Calculated properties

1. MnBi2Se4 (C2/m, monoclinic): PBEsol total magnetic moment per atom 0.71 μB per atom
2. RuAl2B6 (R-3m, rhombohedral), ordering with R-3m symmetry, 42% of pairs unlike: r2SCAN calculated band gap 0.00 eV
3. MgSnSe2 (P4/nmm): r2SCAN conduction-band effective mass 0.50 m_e
4. Zn2SnGeO6 (R3, rhombohedral), +1.5% isotropic strain within the (0001) plane: r2SCAN conduction-band effective mass 0.20 m_e
5. Ta4HfNbC2N4 (P3m1): PBE calculated band gap 0.00 eV
6. Rb5F4I (P4/mmm, tetragonal), under an applied pressure of 1.5 GPa: PBE V/N 28.7 A^3/atom
7. FePtNi6 (P4/mmm): SevenNet-0 (machine-learned potential) (remark: without LO-TO splitting) highest phonon wavenumber at q = 0 (without LO–TO splitting) 255 cm-1
8. Hf2GeSiO8 (Cmmm, orthorhombic): LDA conduction-band effective mass 0.39 m_e
9. PtNi3SiGe3 (Pm): PBEsol shortest bond length from Si to its first coordination sphere 2.239 Å, longest Si–neighbour distance in the first coordination sphere 2.432 Å
10. Mg2InVO6 (Cc), +3% biaxial strain in the (001) plane: PBE V/N 12.7 A^3/atom
11. SnPt2S2Te3Se, free-standing 2D crystal, uniaxial strain ε_xx = -2.4%, x ∥ shortest lattice vector: vdW-DF-cx (remark: doubtful) ionization energy 5.33 eV
12. MgMn2S4 (Fd-3m): PBEsol total magnetic moment per atom 0.57 μB per atom
13. WMoTe4 (Pm, monoclinic): rVV10 DOS within ~0.4 eV of E_F 0.329 states/eV per atom
14. ScAlO3 (I4/mcm, tetragonal), under an applied pressure of 12 GPa: rigid-ion Morse (force field) V/N 9.3 A^3/atom; vs experiment: ScAlO3 (Pnma) at ambient pressure: volume 9.30 Å³/atom (293 K, diffraction)
15. In3GaSbAs3 (Pm), -2.25% biaxial strain in the (001) plane: PBE a 7.023 Å, cell parameter along the b axis 4.264 Å, length of lattice vector c 7.715 Å, density 5.467 g/cc, mean nearest-neighbour distance 2.601 Å, shortest bond length from As to its first coordination sphere 2.497 Å
16. PdAu4Cu3Sn4 (C2/m), -3.6% uniaxial strain along [001], other dimensions held: r2SCAN mean nearest-neighbour distance 2.679 Å, shortest bond length from Cu to its first coordination sphere 2.633 Å, longest Cu–neighbour distance in the first coordination sphere 2.903 Å